First-principles data

BaSr2FeO5 (space group Immm)
functional: PBEsol+SOC
electronic DOS in a window of about ±0.4 eV centered on the Fermi energy: 0.348 states/eV per atom
maximum absolute local orbital moment: 0.091 μ_B

NiPt2Cu2Ga (space group P2/m)
functional: DFT-r2SCAN
calculated energy band gap: 0.00 eV

MgInAlS4 (space group I-4)
functional: DFT-r2SCAN
electron effective mass: 0.32 m_0

Na2PtBr6 (space group R-3)
functional: DFT (LDA)
remark: doubtful
hole effective mass (harmonic mean over directions): 2.906 m_0

ScAuCu (space group Cmcm)
functional: PET-OMat-S (machine-learned potential)
lowest zone-center optical phonon frequency (negative if imaginary): 58.50 cm-1

ordered Cs2Si0.5Ge0.5S3 (space group Cm)
functional: DFT-HSE06
lattice parameter along the a axis: 14.04 angstrom
cell parameter along the b axis: 7.253 angstrom
cell parameter along the c axis: 10.19 angstrom
theoretical density: 3.260 g/cm³
mean distance to the closest neighbouring atom: 2.597 angstrom
β (conventional cell): 125.9 degrees

BaRu2BP (space group I4mm)
functional: OFR2
enthalpy of formation: -0.67 eV per atom

ordered Cd0.5Mg0.5S (space group Pmn2_1), [001] axis strained uniaxially by -2.4%
functional: DFT-r2SCAN
remark: without LO-TO splitting
highest phonon wavenumber at q = 0 (without LO–TO splitting): 353 cm-1

w-boron monoarsenide
functional: DFT-r2SCAN
volume per atom: 13.7 A^3/atom
measured: BAs (F-43m): volume = 13.63 Å³/atom (diffraction)

AgGa4AlSe8 (space group P-42m)
functional: SevenNet-l3i5 (machine-learned potential)
volume per atom: 25.8 A^3/atom

Zr3C (space group C2/m)
functional: DFT-PBEsol
volume per atom: 18.6 A^3/atom

Mo2Ru4IrAl (space group R-3m)
functional: MACE-MPA-0 (machine-learned potential)
remark: without LO-TO splitting
highest phonon wavenumber at q = 0 (without LO–TO splitting): 420 cm-1

PtAlSn (space group F-43m)
functional: DFT-HSE06
lowest zone-center optical phonon frequency (negative if imaginary): 167.5 cm-1

CdSiP2 (space group I-42d)
functional: BLYP
remark: without LO-TO splitting
highest phonon wavenumber at q = 0 (without LO–TO splitting): 431 cm-1

Pd3Cu2AuIn6 (space group R-3)
functional: MACE-MPA-0 (machine-learned potential)
Voigt–Reuss–Hill shear modulus: 10.25 GPa
Young's modulus (Voigt–Reuss–Hill average): 29.32 GPa
max. Γ phonon freq. (computed cell): 178.8 cm-1
mixing enthalpy with respect to P-3m1 PdAuIn2 and P-3m1 PdCuIn2: 6.721 meV per atom
νH: 0.430

ZrTaVSi6 (space group P2)
functional: HISS+SOC
electronic DOS in a window of about ±0.2 eV centered on the Fermi energy: 0.192 states/eV per atom

cubic double perovskite Ba2LuBiO6
functional: vdW-DF2
calculated energy band gap: 1.05 eV

AuAg4 (space group Immm)
functional: MACE-MPA-0 (machine-learned potential)
volume per atom: 18.0 A^3/atom

rock-salt ZrC (space group Fm-3m)
functional: MS-B86bl
volume per atom: 13.1 A^3/atom
measured: volume = 12.98 Å³/atom (298 K, diffraction)

Y2AuGe (space group Amm2), fixed Y2PdGe cell
functional: DFT-r2SCAN
lowest zone-center optical phonon frequency (negative if imaginary): 88.11 cm-1

ordered Cs0.75Rb0.25O (space group C2)
functional: DFT-r2SCAN
orientationally averaged electronic relative permittivity εr,∞: 2.939
n_avg (long-wavelength limit, mean over directions): 1.714

Ti2PtNiGe2 (space group R3m), [0001] axis strained uniaxially by +1%
functional: DFT-PBEsol
calculated minimum vertical band gap: 1.189 eV

K3Pr2YS6 (space group C2/m)
functional: DFT-PBEsol
theoretical density: 3.590 g/cm³
mean distance to the closest neighbouring atom: 2.865 angstrom
lattice parameter along the a axis: 7.087 angstrom
cell parameter along the b axis: 12.28 angstrom
cell parameter along the c axis: 7.611 angstrom
β (conventional cell): 108.1 degrees

InGa2N3 (space group P3m1)
functional: DFT-r2SCAN
remark: without LO-TO splitting
highest phonon wavenumber at q = 0 (without LO–TO splitting): 728 cm-1